Simulation summary

tetragonal WMoO6 [P4/n, #85]
functional: GGA-PBEsol
remark: doubtful
reciprocal of the direction-averaged inverse hole effective mass: 1.450 m_e

tetragonal SrTiO3 [P4mm, #99]
functional: GGA-PBE
formation energy per atom: -3.16 eV atom⁻¹
lab value: SrTiO3 (Pm-3m): formation enthalpy -1672.4 kJ/mol (298 K)

tetragonal Ba2ZrSnO6 [P4/mmm, #123], +1.2% isotropic strain within the (001) plane
functional: GGA-PBE
CBM effective mass: 0.30 m_e

rhombohedral Ge3Ga2Te6 [R3m, #160], (0001) in-plane biaxial strain of +3%, no out-of-plane cell relaxation
functional: DFT-LDA
electronic DOS in a window of about ±0.4 eV centered on the Fermi energy: 0.347 states/eV per atom

rhombohedral Sc2Ag5Al [R-3m, #166], -3% strain applied along the [11-20] axis
functional: GGA-PBE
cell parameter along the c axis: 23.10 angstrom
density: 7.423 g/cc
average nearest-neighbor distance: 2.839 angstrom
distance from scandium to the closest atom in its first coordination shell: 2.844 angstrom
distance from Sc to its farthest first-shell neighbor: 3.509 angstrom
average transverse strain: 1.508 %

trigonal ReSSe [P-3m1, #164]
functional: PBE+D3(BJ)
lowest zone-centre optic mode frequency (negative when imaginary): 24.64 1/cm

hexagonal BN, -3% strain applied along the [1-100] axis
functional: HSE06@PBE
computed lowest direct bandgap: 4.902 eV
lab value: BN (hexagonal (h-BN), P63/mmc): smallest direct gap 6.4 eV (film, 300 K, photocurrent spectroscopy)

orthorhombic IrSeTe [Pmn21, #31]
functional: GGA-PBE
V/N: 22.3 A^3/atom